## ferroelectric lithium metaniobate [R3c], 16 GPa
HSE06@PBE results
computed VBM–CBM gap: 5.6 eV
observed: LiNbO3 (trigonal, R3c) at ambient pressure: band gap = 4.0 eV

## marcasite-type ruthenium diarsenide
GW (G0W0@PBE) results
computed VBM–CBM gap: 0.8 eV
observed: optical gap = 0.8 eV (powder, 295 K, approximate, diffuse reflectance)

## PbAs2O6 [P-31m], on the lattice of PbSb2O6
HSE03 results
computed VBM–CBM gap: 1.6 eV

## GaAl3N4 [P3m1]
GW (G0W0@PBE) results
computed VBM–CBM gap: 4.8 eV
observed: Al0.75Ga0.25N (alloy, wurtzite, P63mc): band gap = 5.25 eV (film, 300 K, deep-UV photoluminescence)

## zinc-blende ZnS, 4.5 GPa
PBE0@PBE results
computed VBM–CBM gap: 4.4 eV
observed: ZnS (sphalerite, F-43m) at ambient pressure: band gap = 3.6 eV (at Γ)

## w-boron nitride [P63mc], -2% (10-10) biaxial strain
HSE06@PBE results
computed VBM–CBM gap: 6.5 eV
observed: unstrained BN (hexagonal, P63/mmc): band gap = 5.9 eV (direct)

## CuAg2Sn [Fm-3m]
DFT-PBEsol results
computed VBM–CBM gap: 0.0 eV

## MgZnSe2 [R3m]
HSE06@PBE results
computed VBM–CBM gap: 2.6 eV

## 2H-SnS2 [P-3m1]
HSE06@PBE results
remark: doubtful: the step to a band edge, which was taken from another method's bands, may not hold here
computed VBM–CBM gap: 2.0 eV
observed: band gap = 2.34 eV (indirect absorption edge at 5-300 K)

## wurtzite AlN [P63mc], at 4 GPa
DFT-PBE results
computed VBM–CBM gap: 4.2 eV
observed: AlN (P63mc) at ambient pressure: band gap = 6.28 eV

## Hf2CP [R3m]
DFT-PBEsol results
computed VBM–CBM gap: 0.0 eV

## LiBSiO4 [I-4], +0.8% (001) biaxial strain
GLLB-SC results
computed VBM–CBM gap: 10.6 eV

## cubic dirubidium telluride
DFT-PBE results
computed VBM–CBM gap: 2.0 eV
observed: Rb2Te (phase not stated): band gap = 3.3 eV

## HfMoN [P3m1], in the unit cell of HfMoC
DFT (LDA) results
computed VBM–CBM gap: 0.0 eV

## NaLi3Br4 [Pm-3m]
SCAN results
computed VBM–CBM gap: 5.6 eV

## Ta2Nb3 [R-3m], in the unit cell of Ta2Mo3
DFT (r2SCAN) results
computed VBM–CBM gap: 0.0 eV

## lithium azide [R-3m]
HSE06@PBE results
computed VBM–CBM gap: 4.9 eV

## Na3As-type trilithium phosphide, +1.5% (11-20) biaxial strain
PBE+D3 results
computed VBM–CBM gap: 0.7 eV

## zinc-blende AlP [F-43m]
HSE06@PBE results
computed VBM–CBM gap: 2.3 eV
observed: band gap = 2.45 eV (300 K)

## alpha-germanium, (001)-plane biaxial strain: +1.5%, cell clamped out of plane
DFT-PBEsol results
computed VBM–CBM gap: 0.0 eV

## CuAl [P2/m]
SCAN results
computed VBM–CBM gap: 0.0 eV
observed: CuAl (body-centered orthorhombic): band gap = 0 eV (metallic, no gap)

## cubic BAs [F-43m], +3% biaxial strain in the (001) plane, other dimensions held
GW (G0W0@PBE) results
computed VBM–CBM gap: 1.4 eV
observed: unstrained BAs (F-43m): band gap = 1.8 eV (approximate value)

## NaInSe2 [R-3m]
DFT-PBE results
computed VBM–CBM gap: 1.0 eV

## C15 LaRh2 [Fd-3m]
DFT (r2SCAN) results
computed VBM–CBM gap: 0.0 eV
observed: band gap = 0 eV (a metal, no gap)

## 3C-carborundum [F-43m]
DFT-PBEsol results
computed VBM–CBM gap: 1.2 eV
observed: band gap = 2.2 eV (β (cubic, diamond-type))

## zinc-blende boron monophosphide [F-43m], 10 GPa
PBE0 results
computed VBM–CBM gap: 2.6 eV
observed: BP (zincblende, F-43m) at ambient pressure: band gap = 2.1 eV (300 K)

## rhombohedral tetraaluminium tricarbide
DFT (LDA) results
computed VBM–CBM gap: 1.4 eV
observed: band gap = 2.3 eV (single crystal, optical absorption)

## Ge2SiC [P-4m2], -3% uniaxial strain along [001]
DFT-PBE results
computed VBM–CBM gap: 0.0 eV

## γ''-NbNi3 [I4/mmm]
WC results
computed VBM–CBM gap: 0.0 eV

## tetragonal barium dioxide, 7.5 GPa
DFT (r2SCAN) results
computed VBM–CBM gap: 2.6 eV

## boron subphosphide [R-3m], -1.2% (0001) biaxial strain
DFT (r2SCAN) results
computed VBM–CBM gap: 2.7 eV
observed: unstrained B6P (rhombohedral, R-3m): band gap = 3.4 eV (298 K, indirect)

## disilicon dinitride oxide [Cmc21]
HSE06@PBE results
computed VBM–CBM gap: 6.5 eV